First-principles data

Ba2ScAlO5 (#74) / r2SCAN meta-GGA / formation energy -3.4 eV per atom
AlIn3Se4 (Pm-3m) / DFT (PBEsol) / bulk modulus 63 GPa
NaLiZrSe3 (#12), +0.8% biaxial strain in the (001) plane / DFT (PBEsol) / lowest optical phonon at the zone centre (negative if imaginary) 56.92 cm⁻¹
BaGa2H2 (P-3m1) / r2SCAN meta-GGA / formation energy -0.6 eV per atom
ordered GaP0.25As0.5Sb0.25 (#82), -3% uniaxial strain along [110], other dimensions held / DFT (PBEsol) / energy relative to the unstrained cell 8.975 meV/atom / uniaxial stress, positive in tension -4.222 GPa
GeBi4Te7 (P-3m1), -1% biaxial strain in the (0001) plane / r²SCAN+rVV10 / strain normal to the (0001) plane 1.099 %
ε-Ag3Sn (Pmmn) / HSE06 hybrid DFT / volume 19 Å³ per atom; vs experimental value: volume = 18.49 Å³/atom (diffraction)
ScInN2 (P4/nmm) / DFT (PBEsol) / hole mass (harmonic mean over directions) 0.486 m_e / shear modulus (Hill average) 122.0 GPa / Young's modulus (Hill average) 302.7 GPa / elastic constant C11 373.9 GPa / elastic constant C12 80.69 GPa
ordered RbLiCdSe0.5S1.5 (#5) / r2SCAN meta-GGA / hole mass (harmonic mean over directions) 0.832 m_e / highest zone-centre vibration of the computed cell 361.6 cm⁻¹ / energy of mixing from RbLiCdS2 and RbLiCdSe2 in the I-4m2 structure 2.614 meV/atom
Cd4ZnSTe4 (R3m), -1.5% biaxial strain in the (11-20) plane, other dimensions held / Stillinger-Weber (force field) (remark: without LO-TO splitting) / highest zone-center phonon 346 cm⁻¹
ordered YFe2Si0.5Ge1.5 (#38) / r2SCAN meta-GGA (remark: doubtful: it relaxed to a cell whose proportions differ from the given one's by over 8%) / bulk modulus 118 GPa
Sc4PdNi2Cu (R-3m), +1% biaxial strain in the (10-10) plane / MACE-MPA-0 (machine-learned potential) (remark: without LO-TO splitting) / highest zone-center phonon 207 cm⁻¹
Ir5Ni (P4/mmm), +2% biaxial strain in the (110) plane / r2SCAN meta-GGA / volume 14 Å³ per atom
In2PSb (R3m) / MACE-MPA-0+D3(BJ) (machine-learned potential) / formation energy -0.1 eV per atom
Hf2WAl3 (#166) / AM05 / calculated band gap 0.0 eV
RbTlCuAuI4 (#5) / HSE06 hybrid DFT / calculated band gap 3.7 eV
LaAuSi (#194) / WC / volume 23 Å³ per atom
nickel monosilicide (#129) / OFR2 / density of states within about 0.2 eV of the Fermi level 0.281 states/eV per atom / mean Fermi velocity 5.758 10⁵ m/s
HfTiAl4 (F-43m) / HSE06 hybrid DFT / Poisson's ratio (Hill average) 0.176 / longitudinal speed of sound in a polycrystal 6.794 km/s / transverse speed of sound in a polycrystal 4.259 km/s / elastic Debye temperature 548.2 K
GeNb3C3Sn (Pmm2), +1.5% biaxial strain in the (001) plane / r²SCAN+rVV10 / volume 17 Å³ per atom
cubic gallium antimonide / r2SCAN meta-GGA / calculated smallest direct gap 0.412 eV; vs experimental value: band gap = 0.81 eV (zincblende, 4 K)
galena (PbS) (Fm-3m), +3% shear strain between [110] and [001] / mBEEF / calculated band gap 0.6 eV; vs experimental value: unstrained PbS (Fm-3m): band gap = 0.4 eV (298 K)
Ca3BN3 (#123) / MS0 / formation energy -1.1 eV per atom
Hg3STe2 (#5) / DFT (PBEsol) / transverse speed of sound in a polycrystal 1.203 km/s / elastic Debye temperature 131.1 K